SCAN0 predicts that orthorhombic Na$_{2}$SiS$_{3}$ [#36] has a computed minimum direct energy gap of 5.290 eV.

r²SCAN gives HfSn2SiO8 [Cmm2] a bulk modulus B of 236 GPa.

mBEEF predicts that tetragonal Cs$_{2}$KZrOCl$_{5}$ [#107] has a computed minimum direct energy gap of 4.235 eV.

SG4 predicts that tetragonal TaP (tantalum phosphide) [#109] (-2.4% uniaxial strain along [110]) has a lowest zone-center optical phonon frequency (negative if imaginary) of 145.3 cm-1.

PET-OMat-S (machine-learned potential) gives TiCrRu5Ir [Amm2] (at 16 GPa) a lowest zone-center optical phonon frequency (negative if imaginary) of 111.9 cm-1.

r2SCAN+D3(BJ) gives orthorhombic Mg$_{3}$O$_{2}$Se [#71] a mean atomic volume of 12.9 A^3/atom.

vdW-DF2 predicts that trigonal MgZn$_{3}$Se$_{2}$Te$_{2}$ [#156] (-2.4% biaxial strain in the (0001) plane) has a mean atomic volume of 28.8 A^3/atom.

MACE-MPA-0 (machine-learned potential) gives tetragonal LaAuSi (lanthanum gold silicide) [#119] a formation energy per atom of -0.84 eV atom⁻¹.

AM05+U gives tetragonal AgCuAl$_{2}$Se$_{4}$ (silver copper aluminum selenide) [#121] a mean atomic volume of 22.8 A^3/atom.

HSE gives hexagonal LiIO$_{3}$ [#173] (-0.8% biaxial strain in the (0001) plane) a computed bandgap energy of 5.00 eV. As measured, unstrained LiIO3 (P63) has a band gap of 4.43 eV (experimental indirect gap at room temperature).

HSE gives rhombohedral In$_{4}$Te$_{3}$ (indium telluride) [#166] a mean atomic volume of 30.7 A^3/atom. Measurements on In4Te3 (Pnnm) find a volume of 31.62 Å³/atom (diffraction).

MACE-MPA-0 (machine-learned potential) predicts that orthorhombic Co-Cu compound CoCu [#38] has a G$_{Hill}$ of 62.08 GPa, an E$_{VRH}$ of 164.1 GPa, a Voigt-Reuss-Hill Poisson ratio ν$_{VRH}$ of 0.321, a longitudinal wave velocity of the polycrystalline aggregate of 5.149 km s⁻¹, a speed of sound (shear waves, polycrystal) of 2.642 km s⁻¹ and an elastic-constant Debye temperature T$_{D}$ of 391.1 K.

HSE gives rhombohedral Ni-Pt-Ag-Bi compound Ni$_{2}$PtAg$_{3}$Bi$_{6}$ [#148] (+0.5% biaxial strain in the (0001) plane) a mean atomic volume of 23.3 A^3/atom.

GGA-PBEsol predicts that NbNi2Al3 [P4/mmm] has a bulk resistivity at room temperature of 13.2 μΩ cm.

HSE predicts that tetragonal Y-Ag-Zn compound YAg$_{2}$Zn$_{2}$ [#139] (-2.4% biaxial strain in the (110) plane) has a computed bandgap energy of 0.00 eV.

GFN1-xTB (tight binding) predicts that MnP-type NiSi (-1% uniaxial strain along [100]) (remark: doubtful: it relaxed to a cell whose proportions differ from the given one's by over 8%) has an E$_{strain}$ of 0.613 meV atom⁻¹ and a uniaxial tensile stress (negative in compression) of -0.719 GPa.

optB86b-vdW predicts that monoclinic CdZn$_{3}$SeS$_{2}$Te [#8] (remark: doubtful: the gap is so narrow that the bands may be inverted) has a m$_{h}$* (harmonic average over directions) of 0.238 m_e.

vdW-DF-cx gives LiZrIrSn [F-43m] (remark: without LO-TO splitting) a highest Γ-point phonon frequency of 396 cm-1.

HSE predicts that Co2HfSi2 [I4/mmm] (-2% biaxial strain in the (110) plane) has a density of states within about 0.2 eV of the Fermi energy of 0.281 states/eV per atom, an E$_{strain}$ of 15.71 meV atom⁻¹ and an average of the two in-plane principal stresses (tension taken as positive) of -10.00 GPa.

vdW-DF gives Ca2AuAs [Fm-3m] a mean atomic volume of 25.2 A^3/atom.

rVV10 predicts that triclinic Ti$_{2}$S$_{4}$Br$_{3}$Cl [#1] has a formation energy per atom of -1.23 eV atom⁻¹.

HSE gives tetragonal Ca-La-Zn compound CaLaZn [#107] a lowest zone-center optical phonon frequency (negative if imaginary) of 101.0 cm-1.

r2SCAN+rVV10 gives Pb2SnNbO6 [R3m] a formation energy per atom of -1.90 eV atom⁻¹.

r²SCAN gives orthorhombic Ru$_{4}$Al$_{3}$Ge (ruthenium aluminum germanide) [#47] a density of states within about 0.2 eV of the Fermi energy of 0.662 states/eV per atom.

LAK gives ceria (CeO$_{2}$) [#225] (+1% biaxial strain in the (111) plane) an E$_{strain}$ of 1.433 meV atom⁻¹ and an average of the two in-plane principal stresses (tension taken as positive) of 1.977 GPa.

SCAN predicts that tetragonal MgSn$_{2}$S$_{2}$Se [#139] has a mean atomic volume of 23.7 A^3/atom.

SOGGA11 gives orthorhombic LaNi$_{2}$AsN [#63] (remark: doubtful: the cell isn't fully relaxed) a computed bandgap energy of 0.00 eV. As measured, it has a band gap of 0 eV (metallic, no gap).

GGA-PBEsol predicts that tetragonal In [#139] (+3% biaxial strain in the (100) plane, other dimensions held) (remark: doubtful) has an E$_{strain}$ of 13.91 meV atom⁻¹.

r²SCAN predicts that monoclinic SiGeO$_{4}$ [#9] (+1.6% biaxial strain in the (001) plane) has an E$_{strain}$ of 1.657 meV atom⁻¹ and an average of the two in-plane principal stresses (tension taken as positive) of 1.054 GPa.

GGA-PBEsol predicts that trigonal Cd$_{2}$HgZn$_{3}$S$_{6}$ (cadmium mercury zinc sulfide) [#156] has a m$_{h}$* (harmonic average over directions) of 0.378 m_e, a G$_{Hill}$ of 23.14 GPa, an E$_{VRH}$ of 62.28 GPa, an elastic constant C$_{11}$ of 95.81 GPa and an elastic constant C$_{12}$ of 52.17 GPa.

HSE predicts that Co2RhAl3 [Cmmm] has a mean atomic volume of 11.8 A^3/atom.

GGA-PBEsol predicts that orthorhombic Ba$_{3}$Mn$_{2}$O$_{5}$ (barium manganese oxide) [#71] (remark: not the ground state) has a bulk modulus B of 100 GPa.